Simulation summary

When Mg2ZnO3 [C2/m] is calculated with MACE-MPA-0 (machine-learned potential), the formation energy from the elements is -2.37 eV/atom.

When Bi3Sb [Pm] (+2.25% uniaxial strain along [001]) is calculated with DFT (PBEsol), the maximum first-shell Sb–neighbour separation r_max is 3.012 Å and the average strain perpendicular to the loading direction is -0.362 %.

In experiments on unstrained CePtSi2 (Cmcm), the volume is 18.99 Å³/atom (diffraction). When CePtSi2 [Cmcm] (+0.5% biaxial strain in the (100) plane) is calculated with CHGNet 0.3.0 (machine-learned potential), the mean atomic volume is 18.7 A^3/atom.

We ran DFT (PBE) on TiNbAlC [P-3m1] (+3.6% uniaxial strain along [0001], other dimensions held) and found that its DOS within ~0.2 eV of E_F is 0.312 states/eV per atom, its elastic strain energy is 15.02 meV atom⁻¹ and its applied uniaxial stress (σ > 0 for tension) is 9.143 GPa.